DFT results

Task: estimate the HSE06 hybrid DFT result for HgIn4Se3 (space group Pmn21).
Answer: calculated E$_{gap}$ 0.1 eV

Q: What does r2SCAN meta-GGA give for ordered In$_{0.5}$Ga$_{0.5}$Sb (space group I-42d)?
A: The calculated density is 5.58 g/cm³, the formation energy with respect to competing phases is 7 meV atom⁻¹ and the E$_{coh}$ is 2.82 eV/atom.

Task: estimate the r2SCAN meta-GGA result for Al$_2$GeMn$_3$ (space group C2/m).
Answer: mean atomic volume 14 A^3/atom

Q: What does r2SCAN meta-GGA give for S$_4$Ta$_3$ (space group P-3m1)?
A: The magnetic moment per atom is 0.0 Bohr magnetons per atom.

Q: What does r2SCAN meta-GGA give for a (001)-oriented FeO$_6$Sr$_2$Ta surface (space group P2$_1$/c) (remark: with the H2O split)?
A: The E$_{ad}$ of H$_2$O on a metal(loid) cation is -1.62 eV and the ΔΔE_ads(H$_2$O − NH$_3$) at a metal/metalloid ion site is -0.33 eV.

Q: What does HSE06 hybrid DFT give for In2V2O7 (space group C2/m)?
A: The calculated E$_{gap}$ is 2.2 eV.

Task: estimate the r2SCAN meta-GGA result for ordered Sr$_{0.25}$Ca$_{3.75}$Al$_6$O$_{13}$ (space group R3m).
Answer: formation energy from the elements -3.3 eV/atom

Task: estimate the r2SCAN meta-GGA result for Sr7Mn4AlSb4O24 (space group P1).
Answer: formation energy from the elements -2.4 eV/atom

Task: estimate the r2SCAN+rVV10 result for a (110)-oriented Cd$_5$OS$_4$ surface (space group Cmc2$_1$) (remark: about 0.4 eV more on a face of like energy).
Answer: ionisation potential from a semi-local functional 6.13 eV and semi-local DFT electron affinity (EA) 5.23 eV

Q: What does RPBE give for a (111)-oriented MoOsZn$_4$ surface (space group F-43m) (slab: large)?
A: The ΔE_S (RPBE) is -1.86 eV.

Task: estimate the the study of a defect (r2SCAN, against HSE06's band edges) result for the Te interstitial in dolomite-type B$_2$O$_6$SnSr (space group R-3).
Answer: formation energy of the defect with the Fermi level at mid-gap, under growth conditions that favour it 5.98 eV and interstitial E$_f$ at E$_F$ = E$_g$/2 (elemental chemical potential) 5.98 eV

Task: estimate the r2SCAN meta-GGA result for a (012)-oriented CuInSSe surface (space group I2$_1$2$_1$2$_1$).
Answer: surface energy 0.5 J m⁻²

Q: What does RPBE give for the (102) surface of PtAu (space group P4/nmm) (slab: large)?
A: The ΔE_O (RPBE) is 1.66 eV.

Task: estimate the r2SCAN meta-GGA result for La3Mn4Sn4 (space group Immm).
Answer: K$_0$ 66 GPa

Q: What does r2SCAN meta-GGA give for AlPt$_2$Y$_6$ (space group Immm)?
A: The mean atomic volume is 26 A^3/atom.

Task: estimate the rev-vdW-DF2 result for BSe (space group R-3m).
Answer: calculated density 4.58 g/cm³ and formation energy with respect to competing phases 12 meV atom⁻¹

Q: What does r2SCAN+rVV10 give for Co$_5$GaMn$_4$ (space group P4/mmm)?
A: The K$_0$ is 199 GPa.

Task: estimate the r2SCAN meta-GGA result for CaHfO$_7$Si$_2$ (space group C2).
Answer: calculated density 4.74 g/cm³, formation energy with respect to competing phases 1 meV atom⁻¹ and E$_{coh}$ 6.80 eV/atom

Task: estimate the r2SCAN+rVV10 result for Sc3Sb2Se (space group P-3m1).
Answer: K$_0$ 76 GPa

Q: What does HSE06 hybrid DFT give for H$_{48}$Mn$_8$Na$_7$PdSr$_8$ (space group P1)?
A: The calculated E$_{gap}$ is 2.0 eV.

Task: estimate the DFT (PBEsol) result for ZrW2 (space group Fd-3m).
Answer: K$_0$ 226 GPa

Q: What does r2SCAN meta-GGA give for a neutral vacant Cu site in Cu$_2$S$_4$SiZn (space group Pc) (Cu-rich conditions)?
A: The E$_{form}$ is 0.7 eV.

Q: What does r2SCAN meta-GGA give for FePd$_{12}$Ti$_3$ (space group P-6m2)?
A: The calculated density is 10.44 g/cm³, the formation energy with respect to competing phases is 2 meV atom⁻¹, the E$_{coh}$ is 4.78 eV/atom and the D(E$_F$) is 0.15 per eV per atom.

Task: estimate the r2SCAN+rVV10 result for stannite Cu$_2$HgSe$_4$Sn.
Answer: mean atomic volume 24 A^3/atom
In the lab, Cu2HgSe4Sn (I-42m) shows a volume of 24.25 Å³/atom (diffraction).